Computed values

NbAuAl (P63/mmc, no. 194) / r2SCAN+rVV10 / volume: 17 A^3/atom
Mo2TcAl2Si4 (C222, no. 21) / r2SCAN meta-GGA / volume: 14 A^3/atom
NaLi3F4 (R-3m) / r2SCAN meta-GGA / volume: 9 A^3/atom
CaRuB (P4/nmm, no. 129) / DFT (PBEsol) / volume: 21 A^3/atom
RbMoO3Cl (Cm) / r2SCAN meta-GGA / volume: 19 A^3/atom
ThSe2 (P4/n, no. 85) / rev-vdW-DF2 / volume: 27 A^3/atom; vs measured: ThSe2 (Pnma): volume 25.41 Å³/atom (diffraction)
Tl3(TeO3)F (R3, no. 146) / r2SCAN+rVV10 / volume: 21 A^3/atom
NaCdF3 (R-3, no. 148) / r2SCAN meta-GGA / volume: 14 A^3/atom
SrRh2B2 (Fddd, no. 70) / r2SCAN meta-GGA / volume: 15 A^3/atom; vs measured: volume 15.02 Å³/atom (diffraction)
YBeB (P-6m2) / r2SCAN meta-GGA / volume: 14 A^3/atom
HfTc4Ga (Cmmm, no. 65) / r2SCAN meta-GGA / volume: 15 A^3/atom
BaCuSn2 (Cmcm, no. 63) / r2SCAN meta-GGA / volume: 27 A^3/atom